{"compound": "Ni₂MnFe₄", "space_group": "R3̄m, #166", "method": "WC", "magnetic moment [μB per atom]": 1.88}
{"compound": "GeO₂", "space_group": "C2/c, #15", "measured": "GeO2 (P42/mnm): volume = 9.23 Å³/atom (diffraction)", "method": "PET-OMat-S (machine-learned potential)", "cell volume per atom [Å³ per atom]": 16.6}
{"compound": "HfSi₃C₄", "space_group": "P3m1, #156", "method": "GGA-PBE", "directionally averaged hole effective mass (harmonic mean) [mₑ]": 0.411}
{"compound": "MgCd2Te3", "space_group": "Cmc21", "method": "GGA-PBEsol", "lowest Γ-point phonon frequency excluding acoustic modes (imaginary reported as negative) [cm-1]": 25.92}
{"compound": "WSSe", "system": "two-dimensional crystal, ε = +1.5% along the shortest lattice translation, zero transverse strain", "method": "GGA-PBEsol", "remark": "doubtful", "E_vac − E_VBM [eV]": 5.15}
{"compound": "PbZrO3", "space_group": "Amm2", "measured": "volume = 14.36 Å³/atom (diffraction)", "method": "PET-OMat-S (machine-learned potential)", "cell volume per atom [Å³ per atom]": 15.0}
{"compound": "Ni₃PtCo₂Fe₂", "space_group": "Pmm2, #25", "method": "EAM (force field)", "lowest Γ-point phonon frequency excluding acoustic modes (imaginary reported as negative) [cm-1]": 110.8}
{"compound": "AuP₂SbSe₆", "space_group": "C2, #5", "method": "r2SCAN+D3(BJ)", "crystallographic density D_x [g/cc]": 5.562, "average nearest-neighbor distance [Å]": 2.284, "unit cell dimension a [Å]": 6.490, "lattice parameter b [Å]": 11.63, "c [Å]": 7.073, "β (conventional cell) [degrees]": 107.1}
{"compound": "AlGa₂ScO₆", "space_group": "R3, #146", "method": "WC", "cell volume per atom [Å³ per atom]": 10.0}
{"compound": "Mo4Se5S3", "space_group": "Cm", "system": "+1% uniaxial strain along [010], other dimensions held", "method": "HSE06@PBE", "calculated band gap [eV]": 1.32}
{"compound": "Nb₂C", "space_group": "P3̄m1, #164", "system": "+2.4% biaxial strain parallel to (0001), zero out-of-plane strain", "method": "GGA-PBEsol", "remark": "without LO-TO splitting", "highest optical phonon frequency at Γ [cm-1]": 595}
{"compound": "ZrGeSi₂O₈", "space_group": "C2, #5", "system": "C2 atomic arrangement with 50% mixed pairs", "method": "MACE-MPA-0+D3(BJ) (machine-learned potential)", "energy relative to the C2 ordering with 100% unlike pairs [meV/atom]": -5.980}
{"compound": "Sb₂SeTe₂", "system": "two-dimensional crystal, uniaxial strain of +2% parallel to the shortest primitive vector", "method": "GGA-PBEsol", "E_vac − E_CBM [eV]": 4.44}
{"compound": "CsCl-type InRh", "space_group": "Pm-3m", "method": "r²SCAN", "near-Fermi-level density of states (DOS, window half-width ≈ 0.2 eV) [states/eV per atom]": 0.533, "average Fermi velocity [10⁵ m/s]": 4.214}
{"compound": "Sn₂Cd₃Pt₃", "space_group": "Pm, #6", "system": "biaxial ε_∥ = -1%, (001) plane", "method": "GGA-PBEsol", "unit cell dimension a [Å]": 5.646, "lattice parameter b [Å]": 4.277, "c [Å]": 6.343, "crystallographic density D_x [g/cc]": 12.59, "average nearest-neighbor distance [Å]": 2.706, "minimum distance from Pt to its nearest neighbors [Å]": 2.633}
{"compound": "AgWK₂Br₆", "space_group": "Fm3̄m, #225", "system": "pressurized to 4 GPa", "method": "GGA-PBEsol", "unit cell dimension a [Å]": 10.25, "crystallographic density D_x [g/cc]": 5.236, "average nearest-neighbor distance [Å]": 2.734, "minimum distance from K to its nearest neighbors [Å]": 3.625, "d_max from K to its first coordination shell [Å]": 3.625, "dilatation ΔV/V [%]": -8.818}